Task: estimate the r²SCAN result for NaCuVF6 (P42nm).
Answer: average volume per atom 12 Å³/atom

Task: estimate the r²SCAN result for SrReO3 (Pm-3m).
Answer: average volume per atom 13 Å³/atom

Q: What does r²SCAN+rVV10 give for CoGeTe (Pbca)?
A: The average volume per atom is 18 Å³/atom.

Task: estimate the PBE+U result for Li2Mn3O7 (C2/m).
Answer: average volume per atom 10 Å³/atom

Q: What does HSE give for Ca4IrO6 (R-3c)?
A: The average volume per atom is 13 Å³/atom.
Experimentally, Ca4IrO6 (R-3c) has a volume of 12.59 Å³/atom (293 K, diffraction).

Task: estimate the GGA-PBE result for RbPbI3 (Pnma).
Answer: average volume per atom 46 Å³/atom

Q: What does LAK give for SrMgZnP2 (P3m1)?
A: The average volume per atom is 22 Å³/atom.

Q: What does r²SCAN give for Ca2FeO4 (I4/mmm)?
A: The average volume per atom is 12 Å³/atom.